Computed values

DFT (PBEsol) run on Mn2Co (Fmmm) finished: magnetic moment = 1.22 μB/atom
DFT (PBEsol) run on hexagonal NiSe(10-10) surface (P63/mmc, hexagonal), 15.8-Å-thick slab finished: average DOS within approximately ±0.2 eV of the Fermi level = 0.668 states/eV per atom
r2SCAN meta-GGA run on LuS, (001) film, about 11 Å thick, with Sc for the outermost Lu finished: average DOS within approximately ±0.2 eV of the Fermi level = 0.586 states/eV per atom
SevenNet-0 (machine-learned potential) run on cristobalite-type GeO2(001) surface (P41212, tetragonal), 11.0-Å-thick slab finished: surface formation energy = 1.35 J/m2
r2SCAN meta-GGA run on Hf3ZrO8 (I-42m), neutral O vacancy (next to 1 Hf and 1 Zr), 24-atom cell, from the pure elements finished: defect formation enthalpy ΔHf = 6.41 eV
DFT (PBEsol) run on rutile SnO2(100) surface, 11.9-Å-thick slab finished: electron affinity = 6.61 eV [observed: SnO2 (P42/mnm): electron affinity 4.3 eV]
DFT-LDA run on IrSbS (Pmn21), (100) surface, 7.7 Å film finished: work function φ = 5.17 eV
DFT (PBE) run on Ti2N2O (Cmc21), (010) surface, 6.1 Å film finished: calculated electronic band gap = 2.05 eV
PET-OMat-S (machine-learned potential) run on Fe2AlB2 (Cmmm, orthorhombic) finished: ΔHf = -0.38 eV/atom
PBE+D3(BJ) run on Bi7SbTe12 (R3m) finished: mass density = 7.762 g/cm³, average nearest-neighbor distance = 3.080 Å, unit-cell parameter a = 8.743 Å, cell length c = 30.21 Å, average distance between Bi and its 6 nearest neighbours = 3.153 Å, average distance between Sb and its 6 nearest neighbours = 3.099 Å
DFT (PBEsol) run on Cd2HfTiO6 (R3) finished: V/N = 11.9 Å^3/atom
PBE+D3(BJ) run on Hf2ZrS6 (C2/m, monoclinic), atomically thin sheet, layer number N = 1 finished: mh* (harmonic average over directions) = 0.255 m0
DFT (PBEsol) run on ScInO3(0001) surface (R-3, rhombohedral), 4.8-Å-thick slab finished: E_vac − E_VBM = 5.42 eV
r2SCAN meta-GGA run on Hf3ZrN4 (Pmmm), C substituting for N (site 1 of 3), 25% C finished: unit-cell parameter a = 3.229 Å, unit cell dimension b = 4.554 Å, cell length c = 6.461 Å, mean distance between the dopant and its 6 nearest neighbours = 2.268 Å, atomic volume change ΔΩ/Ω0 = 2.128 %
rev-vdW-DF2 run on WSe2 (P63/mmc, hexagonal), neutral tungsten monovacancy (V_W), -4.5% biaxial (0001) strain, 24-atom supercell, Se-rich conditions finished: defect formation enthalpy ΔHf = 2.78 eV
DFT (PBEsol) run on In2GeSiO7 (Cm, monoclinic) finished: mass density = 5.351 g/cm³, average nearest-neighbor distance = 1.763 Å, unit-cell parameter a = 6.602 Å, unit cell dimension b = 8.770 Å, cell length c = 4.848 Å, conventional-cell β = 102.0 degrees
DFT (PBE) run on Cu2InAlO4 (P-3m1), (10-10) surface, 13.5 Å film finished: surface formation energy = 0.32 J/m2
DFT (PBEsol) run on TiHfCN (R3m, rhombohedral), neutral nitrogen monovacancy (V_N) (next to 3 Hf and 3 Ti), calculated in a cell of 32 atoms finished: average DOS within approximately ±0.4 eV of the Fermi level = 0.274 states/eV per atom
DFT (PBEsol) run on La2ScInO6(010) surface (P21/c, monoclinic), 11.7-Å-thick slab finished: electron affinity = 2.83 eV
DFT (PBE) run on HfTiS2Se2 (Pm) (remark: doubtful) finished: average DOS within approximately ±0.2 eV of the Fermi level = 0.126 states/eV per atom
r2SCAN meta-GGA run on bcc K(110) surface, 7.4-Å-thick slab (remark: doubtful: the k-mesh, or the interpolation on it, may be too coarse) finished: work function φ = 2.42 eV [observed: work function 2.39 eV (single crystal, (110) face)]
DFT (PBEsol) run on Sc2GaN3 (Cmc21, orthorhombic) finished: calculated maximum bandgap in the neighbourhood of the Fermi energy = 0.942 eV, calculated energy gap between occupied and unoccupied states = 0.942 eV
r2SCAN+D3(BJ) run on PbF4 (I4/mmm), sheet, 1 layer finished: average nearest-neighbor distance = 2.043 Å, height difference Δz between the highest and lowest atoms = 3.924 Å, unit-cell parameter a = 4.326 Å
DFT (PBE) run on zinc-blende ZnS (F-43m) finished: V/N = 20.2 Å^3/atom [observed: volume 19.84 Å³/atom (diffraction)]